First-principles data

Formula & Symmetry & Method & Result & observed \\
\hline
Ag$_{8}$B$_{7}$GdHg$_{16}$Se$_{32}$ & No. 81 & hybrid DFT (HSE06) & calculated minimum vertical gap between the valence and conduction bands 0.84 eV & - \\
Al$_{2}$H$_{3}$N$_{3}$ & No. 36 & hybrid DFT (HSE06) & calculated minimum vertical gap between the valence and conduction bands 4.92 eV & - \\
ThB2O5 & C2/c & r2SCAN0 & calculated minimum vertical gap between the valence and conduction bands 8.08 eV; calculated band gap with SOC 7.89 eV; mass per unit volume 5.50 g/cc; E$_{hull}$ (compound itself excluded from the hull) 14 meV per atom & ThB2O5 (monoclinic, C2/m): density 5.502 g/cm³ (calculated from lattice constants, X-ray) \\
O$_{2}$Te & No. 19 & r2SCAN+rVV10 & calculated minimum vertical gap between the valence and conduction bands 3.59 eV & O2Te (alpha-O2Te (paratellurite), P41212): smallest direct gap 3.79 eV (powder, diffuse reflectance spectroscopy) \\
BaClH$_{2}$LaO & No. 129 & hybrid DFT (HSE06) & calculated minimum vertical gap between the valence and conduction bands 4.36 eV; calculated band gap with SOC 4.18 eV & - \\
Co$_{2}$Mg$_{4}$O$_{8}$Ti & No. 139 & hybrid DFT (HSE06) & calculated minimum vertical gap between the valence and conduction bands 4.07 eV & - \\
HfLa$_{3}$Mg$_{3}$O$_{12}$Ta & No. 1 & hybrid DFT (HSE06) & calculated minimum vertical gap between the valence and conduction bands 5.77 eV & - \\
clinopyroxene CaGe$_{2}$O$_{6}$Zn & No. 15 & hybrid DFT (HSE06) & calculated minimum vertical gap between the valence and conduction bands 4.65 eV & - \\
BeGaB3O7 & C2221 & hybrid DFT (HSE06) & calculated minimum vertical gap between the valence and conduction bands 6.53 eV; calculated band gap with SOC 6.43 eV; mass per unit volume 4.08 g/cc; E$_{hull}$ (compound itself excluded from the hull) 21 meV per atom & - \\
AlCu$_{2}$InSSe$_{3}$ & No. 1 & hybrid DFT (HSE06) & calculated minimum vertical gap between the valence and conduction bands 1.60 eV; calculated band gap with SOC 1.55 eV & - \\
F$_{5}$LiOTe & No. 12 & hybrid DFT (HSE06) & calculated minimum vertical gap between the valence and conduction bands 5.42 eV; calculated band gap with SOC 5.43 eV & - \\
Bi$_{4}$O$_{15}$W$_{3}$ & No. 46 & hybrid DFT (HSE06) & calculated minimum vertical gap between the valence and conduction bands 3.27 eV; calculated band gap with SOC 3.24 eV & - \\